DFT results

Ba2ZrNbO6 [P4/mmm] | DFT (PBE) | volumetric mass density: 6.295 g cm⁻³ | average distance from each atom to its closest neighbor: 2.242 angstrom | lattice parameter a: 5.914 angstrom | c lattice constant: 4.185 angstrom | ⟨d_NN⟩ (Nb site, 6-fold coordination): 2.062 angstrom
vanadium(V) sulfide [I4/mmm] | DFT (PBEsol) | volumetric mass density: 2.199 g cm⁻³ | average distance from each atom to its closest neighbor: 2.179 angstrom | lattice parameter a: 6.053 angstrom | c lattice constant: 10.80 angstrom | ⟨d_NN⟩ (S site, 2-fold coordination): 2.198 angstrom [experimental value: V2S5 (phase not stated): density = 3 g/cm³ (specific gravity)]
HfZrTa2O8 [Pm] | DFT (PBEsol) | volumetric mass density: 9.646 g cm⁻³ | average distance from each atom to its closest neighbor: 2.063 angstrom | lattice parameter a: 5.368 angstrom | b-axis length: 3.276 angstrom | c lattice constant: 7.795 angstrom | conventional-cell β: 107.5 degrees
SiSn [F-43m] | DFT (PBEsol) | volumetric mass density: 4.520 g cm⁻³ | average distance from each atom to its closest neighbor: 2.597 angstrom | lattice parameter a: 5.997 angstrom | ⟨d_NN⟩ (Sn site, 4-fold coordination): 2.597 angstrom
Nb2Mo2S3Se5 [P3m1] | PBE+D3(BJ) | volumetric mass density: 6.188 g cm⁻³ | average distance from each atom to its closest neighbor: 2.496 angstrom | lattice parameter a: 3.300 angstrom | c lattice constant: 24.73 angstrom | ⟨d_NN⟩ (Nb site, 6-fold coordination): 2.543 angstrom
face-centered cubic elemental rhodium | DFT (PBEsol) | volumetric mass density: 12.66 g cm⁻³ | average distance from each atom to its closest neighbor: 2.673 angstrom | lattice parameter a: 3.780 angstrom | ⟨d_NN⟩ (Rh site, 12-fold coordination): 2.673 angstrom [experimental value: density = 12.44 g/cm³ (298 K), a = 3.79 Å (fcc)]
Ga3P2As [P3m1] | DFT (PBEsol) | volumetric mass density: 4.574 g cm⁻³ | average distance from each atom to its closest neighbor: 2.368 angstrom | lattice parameter a: 3.897 angstrom | c lattice constant: 9.549 angstrom | ⟨d_NN⟩ (Ga site, 4-fold coordination): 2.387 angstrom
LaPd2Ge2 [I4/mmm] | r2SCAN meta-GGA | volumetric mass density: 8.481 g cm⁻³ | average distance from each atom to its closest neighbor: 2.689 angstrom | lattice parameter a: 4.385 angstrom | c lattice constant: 10.12 angstrom | ⟨d_NN⟩ (Pd site, 4-fold coordination): 2.536 angstrom [experimental value: a = 4.338, c = 10.063 Å (CeAl2Ga2 type)]
GaGe2SbSe5 [P3m1] | rev-vdW-DF2 | volumetric mass density: 5.737 g cm⁻³ | average distance from each atom to its closest neighbor: 2.736 angstrom | lattice parameter a: 3.937 angstrom | c lattice constant: 15.78 angstrom | average first-shell bond length around the Se site: 2.800 angstrom
Pd3TeSe5 [P3m1] | PBE+D3(BJ) | volumetric mass density: 7.759 g cm⁻³ | average distance from each atom to its closest neighbor: 2.555 angstrom | lattice parameter a: 3.821 angstrom | c lattice constant: 14.24 angstrom | ⟨d_NN⟩ (Pd site, 6-fold coordination): 2.560 angstrom
niobium monoarsenide [I41md] | DFT (PBE) | volumetric mass density: 7.876 g cm⁻³ | average distance from each atom to its closest neighbor: 2.630 angstrom | lattice parameter a: 3.471 angstrom | c lattice constant: 11.75 angstrom | ⟨d_NN⟩ (As site, 6-fold coordination): 2.634 angstrom [experimental value: density = 7.93 g/cm³ (tetragonal), a = 3.454, c = 11.684 Å (tetragonal, powder, 300 K, synchrotron XRD)]
CdHgSe2 [R3m] | DFT (PBEsol) | volumetric mass density: 6.830 g cm⁻³ | average distance from each atom to its closest neighbor: 2.646 angstrom | lattice parameter a: 4.330 angstrom | c lattice constant: 21.15 angstrom | ⟨d_NN⟩ (Se site, 4-fold coordination): 2.649 angstrom
SnMgO2 [P21/m] | PBE+D3(BJ) | volumetric mass density: 4.625 g cm⁻³ | average distance from each atom to its closest neighbor: 2.040 angstrom | lattice parameter a: 4.924 angstrom | b-axis length: 3.516 angstrom | c lattice constant: 7.417 angstrom | conventional-cell β: 101.8 degrees
cubic strontium titanium trioxide, uniaxial [110] strain of -2% | DFT (PBEsol) | volumetric mass density: 5.224 g cm⁻³ | average distance from each atom to its closest neighbor: 2.089 angstrom | d_min(O–first shell): 1.932 angstrom | longest O–X distance (X = first-shell neighbor): 1.954 angstrom | mean transverse normal strain: 0.506 % [experimental value: unstrained SrTiO3 (perovskite, Pm-3m): density = 5.12 g/cm³ (from unit-cell volume)]
indium(II) sulfide [Pnma] | DFT (PBEsol) | volumetric mass density: 5.342 g cm⁻³ | average distance from each atom to its closest neighbor: 2.573 angstrom | lattice parameter a: 9.184 angstrom | b-axis length: 3.786 angstrom | c lattice constant: 5.252 angstrom | shortest distance between indium and a neighbouring atom: 2.573 angstrom [experimental value: a = 10.642, b = 3.94, c = 4.442 Å (diffraction, on the paper's own axes); InS (Pnnm): density = 5.18 g/cm³]
GeScGaTe4 [R3m] | rev-vdW-DF2 | volumetric mass density: 5.867 g cm⁻³ | average distance from each atom to its closest neighbor: 2.825 angstrom | lattice parameter a: 4.075 angstrom | c lattice constant: 41.19 angstrom | ⟨d_NN⟩ (Ga site, 6-fold coordination): 2.963 angstrom
wurtzite SiGe [P63mc] | DFT (PBEsol) | volumetric mass density: 3.903 g cm⁻³ | average distance from each atom to its closest neighbor: 2.401 angstrom | lattice parameter a: 3.913 angstrom | c lattice constant: 6.461 angstrom | shortest distance between silicon and a neighbouring atom: 2.401 angstrom
KLaTi2O6 [P4/mmm] | r2SCAN meta-GGA | volumetric mass density: 5.133 g cm⁻³ | average distance from each atom to its closest neighbor: 2.101 angstrom | lattice parameter a: 3.906 angstrom | c lattice constant: 7.840 angstrom | ⟨d_NN⟩ (Ti site, 6-fold coordination): 1.963 angstrom
Sn7Si5 [Cm] | r2SCAN meta-GGA | volumetric mass density: 4.755 g cm⁻³ | average distance from each atom to its closest neighbor: 2.543 angstrom | lattice parameter a: 18.82 angstrom | b-axis length: 4.290 angstrom | c lattice constant: 8.642 angstrom | conventional-cell β: 103.4 degrees
AgTaO3 [Cmcm] | DFT (PBEsol) | volumetric mass density: 6.624 g cm⁻³ | average distance from each atom to its closest neighbor: 1.957 angstrom | lattice parameter a: 7.283 angstrom | b-axis length: 8.283 angstrom | c lattice constant: 5.599 angstrom | ⟨d_NN⟩ (Ag site, 4-fold coordination): 2.306 angstrom [experimental value: AgTaO3 (perovskite type): density = 9.244 g/cm³ (X-ray cell volume)]
LiBiS3 [R-3c] | DFT (PBEsol) | volumetric mass density: 4.793 g cm⁻³ | average distance from each atom to its closest neighbor: 2.426 angstrom | lattice parameter a: 7.223 angstrom | c lattice constant: 14.36 angstrom | ⟨d_NN⟩ (S site, 3-fold coordination): 2.593 angstrom
sphalerite zinc telluride, biaxial ε_∥ = -1%, (001) plane | DFT (PBE) | volumetric mass density: 5.482 g cm⁻³ | average distance from each atom to its closest neighbor: 2.668 angstrom | d_min(Zn–first shell): 2.668 angstrom | longest Zn–X distance (X = first-shell neighbor): 2.668 angstrom | ε_zz (z normal to the (001) plane): 1.071 % [experimental value: unstrained ZnTe (F-43m): density = 5.64 g/cm³ (300 K)]
MnFeCoSn [F-43m], uniaxial [110] strain of -0.75% | DFT (PBEsol) | volumetric mass density: 9.444 g cm⁻³ | average distance from each atom to its closest neighbor: 2.537 angstrom | d_min(Mn–first shell): 2.536 angstrom | longest Mn–X distance (X = first-shell neighbor): 2.553 angstrom | mean transverse normal strain: 0.243 %
cadmium difluoride [P6222] | DFT (PBEsol) | volumetric mass density: 2.635 g cm⁻³ | average distance from each atom to its closest neighbor: 2.116 angstrom | lattice parameter a: 6.672 angstrom | c lattice constant: 7.378 angstrom | ⟨d_NN⟩ (Cd site, 4-fold coordination): 2.116 angstrom [experimental value: CdF2 (Fm-3m): density = 6.382 g/cm³ (293 K, given as specific gravity)]
Al2InGaO6 [P-3m1] | DFT-LDA | volumetric mass density: 5.549 g cm⁻³ | average distance from each atom to its closest neighbor: 1.900 angstrom | lattice parameter a: 3.139 angstrom | c lattice constant: 11.73 angstrom | ⟨d_NN⟩ (Al site, 5-fold coordination): 1.844 angstrom
Mg3MnO4 [Pm-3m], biaxial ε_∥ = +2%, (001) plane | DFT (PBEsol) | volumetric mass density: 4.016 g cm⁻³ | average distance from each atom to its closest neighbor: 2.098 angstrom | d_min(Mg–first shell): 2.098 angstrom | longest Mg–X distance (X = first-shell neighbor): 2.174 angstrom | ε_zz (z normal to the (001) plane): -1.539 %
Zr2Si3C3Sn2 [R3m] | rev-vdW-DF2 | volumetric mass density: 5.475 g cm⁻³ | average distance from each atom to its closest neighbor: 2.193 angstrom | lattice parameter a: 3.197 angstrom | c lattice constant: 55.54 angstrom | average first-shell bond length around the Zr site: 3.070 angstrom
rock-salt calcium monosulfide | DFT (PBEsol) | volumetric mass density: 2.672 g cm⁻³ | average distance from each atom to its closest neighbor: 2.819 angstrom | lattice parameter a: 5.639 angstrom | ⟨d_NN⟩ (S site, 6-fold coordination): 2.819 angstrom [experimental value: density = 2.58 g/cm³ (oldhamite, specific gravity), a = 5.69 Å (powder, X-ray diffraction)]
PtZnOSe [R3m] | DFT (PBEsol) | volumetric mass density: 9.975 g cm⁻³ | average distance from each atom to its closest neighbor: 2.059 angstrom | lattice parameter a: 3.086 angstrom | c lattice constant: 21.52 angstrom | ⟨d_NN⟩ (Zn site, 6-fold coordination): 2.327 angstrom
Mg2TiSiO6 [R3] | DFT (PBEsol) | volumetric mass density: 3.861 g cm⁻³ | average distance from each atom to its closest neighbor: 1.858 angstrom | lattice parameter a: 4.922 angstrom | c lattice constant: 13.56 angstrom | ⟨d_NN⟩ (Si site, 6-fold coordination): 1.812 angstrom
Ba3Ti2SnO9 [Cm] | DFT (PBE) | volumetric mass density: 6.285 g cm⁻³ | average distance from each atom to its closest neighbor: 2.147 angstrom | lattice parameter a: 10.01 angstrom | b-axis length: 5.758 angstrom | c lattice constant: 7.064 angstrom | conventional-cell β: 90.19 degrees
Ni2PtPd [Pmmm] | DFT (PBEsol) | volumetric mass density: 13.62 g cm⁻³ | average distance from each atom to its closest neighbor: 2.597 angstrom | lattice parameter a: 2.674 angstrom | b-axis length: 3.576 angstrom | c lattice constant: 5.340 angstrom | ⟨d_NN⟩ (Ni site, 12-fold coordination): 2.625 angstrom